DFT results

compound & symmetry & case & lab value & functional & remark & maximum zone-center phonon frequency (no LO-TO splitting) [cm^-1] \\
\hline
Sr2AsBr & R-3m & - & - & PET-OMAD-S (machine-learned potential) & without LO-TO splitting & 157 \\
Cr4NiGaS8 & F-43m & - & - & DFT-r2SCAN & doubtful: the run may have ended in a false, metastable or unconverged electronic or spin state; without LO-TO splitting & 479 \\
hafnium triselenide & P2$_{1}$/m, monoclinic & biaxial ε$_{∥}$ = -1.5%, (001) plane & unstrained HfSe3 (P21/m): highest zone-centre phonon 295 cm⁻¹ (298 K, Ag mode, Raman) & rVV10 & without LO-TO splitting & 250 \\
BiCdLi & F$\bar{4}$3m, cubic & - & - & DFT-PBEsol & without LO-TO splitting & 219 \\
yttrium vanadate & I4$_{1}$/amd, tetragonal & sheared by +1.5% between the [001] and [100] axes & unstrained YVO4 (I41/amd): highest zone-centre phonon 891.1 cm⁻¹ (Raman) & DFT-r2SCAN & without LO-TO splitting & 915 \\
ordered Mg$_{0.25}$Hg$_{0.125}$Zn$_{0.625}$Se & P3m1, trigonal & - & - & PET-OMat-S+D3(BJ) (machine-learned potential) & without LO-TO splitting & 328 \\
AlAg$_{5}$ & P4/mmm, tetragonal & at 6 GPa & - & DFT-r2SCAN & without LO-TO splitting & 272 \\
NiHfSi & P4/nmm, tetragonal & - & - & HISS & without LO-TO splitting & 390 \\
MgPb5ZnTe7 & R3m & on the lattice of MgCd5ZnTe7 & - & DFT-PBEsol & without LO-TO splitting & 265 \\
AlCoMn$_{2}$ & P4mm, tetragonal & - & - & DFT-r2SCAN & without LO-TO splitting & 331 \\
Ga$_{5}$FeHf & P4/mmm, tetragonal & - & - & DFT-PBEsol & without LO-TO splitting & 303 \\
SrAu5 & F-43m & - & - & optB88-vdW & without LO-TO splitting & 197 \\
In$_{7}$NP$_{6}$ & R3m, rhombohedral & - & - & DFT-PBEsol & without LO-TO splitting & 492 \\
ordered Cd$_{0.25}$Hg$_{0.25}$Zn$_{0.5}$Se & R3m, rhombohedral & - & - & PET-MAD-S 1.6+D3(BJ) (machine-learned potential) & without LO-TO splitting & 230 \\
Ba4Zr3PbO12 & Im-3m & - & - & SevenNet-l3i5 (machine-learned potential) & without LO-TO splitting & 735 \\
HfSnK$_{2}$Se$_{4}$ & P2/m, monoclinic & sheared by +2.25% between the [100] and [010] axes & - & DFT-PBEsol & without LO-TO splitting & 181 \\
ordered AlP$_{0.75}$As$_{0.25}$ & P$\bar{4}$m2, tetragonal & +0.8% axial strain in the [100] direction & - & DFT-PBEsol & without LO-TO splitting & 454 \\
MgCdCaSi$_{2}$ & I$\bar{4}$m2, tetragonal & - & - & PET-MAD-S 1.6 (machine-learned potential) & without LO-TO splitting & 415 \\
CdCaO$_{2}$ & R$\bar{3}$m, rhombohedral & - & - & DFT-PBEsol & without LO-TO splitting & 452 \\
ilmenite zinc tin trioxide & - & +2.4% axial strain in the [0001] direction & - & WC & without LO-TO splitting & 595 \\
CaAu2Se2 & P-3m1 & - & - & DFT-r2SCAN & without LO-TO splitting & 174 \\
ordered In$_{0.5}$Al$_{0.5}$Sb$_{0.25}$As$_{0.75}$ & P$\bar{4}$m2, tetragonal & - & - & DFT-PBEsol & without LO-TO splitting & 345 \\
L12 TiPd3 & Pm-3m & +0.75% biaxial strain in the (111) plane & - & DFT-r2SCAN & without LO-TO splitting & 213 \\
HfMoTi2S8 & P3m1 & - & - & rVV10 & without LO-TO splitting & 365 \\
ordered Ba$_{2}$As$_{0.5}$P$_{0.5}$ & P4/mmm, tetragonal & - & - & DFT (LDA) & without LO-TO splitting & 228 \\
CuSr & Cmcm, orthorhombic & - & - & DFT-r2SCAN & without LO-TO splitting & 166 \\
BiY$_{2}$O$_{2}$ & I4/mmm, tetragonal & +3% axial strain in the [100] direction & - & DFT-r2SCAN & doubtful: the k-mesh, or the interpolation on it, may be too coarse; without LO-TO splitting & 533 \\
TaCuSi2 & P4/nmm & - & - & DFT-PBEsol & without LO-TO splitting & 386 \\
chlorine trifluoride & Cmc2$_{1}$, orthorhombic & - & - & PBEsol+D3 & without LO-TO splitting & 690 \\
ordered AlP$_{0.25}$As$_{0.5}$Sb$_{0.25}$ & P$\bar{4}$2m, tetragonal & - & - & DFT-r2SCAN & without LO-TO splitting & 399 \\
GaAl2P3 & Immm & - & - & GFN1-xTB (tight binding) & without LO-TO splitting & 256 \\
indium mononitride & F$\bar{4}$3m, cubic & biaxial ε$_{∥}$ = +1.6%, (001) plane & InN (F-43m): highest zone-centre phonon 457 cm⁻¹ (film, Raman scattering) & DFT-r2SCAN & without LO-TO splitting & 456 \\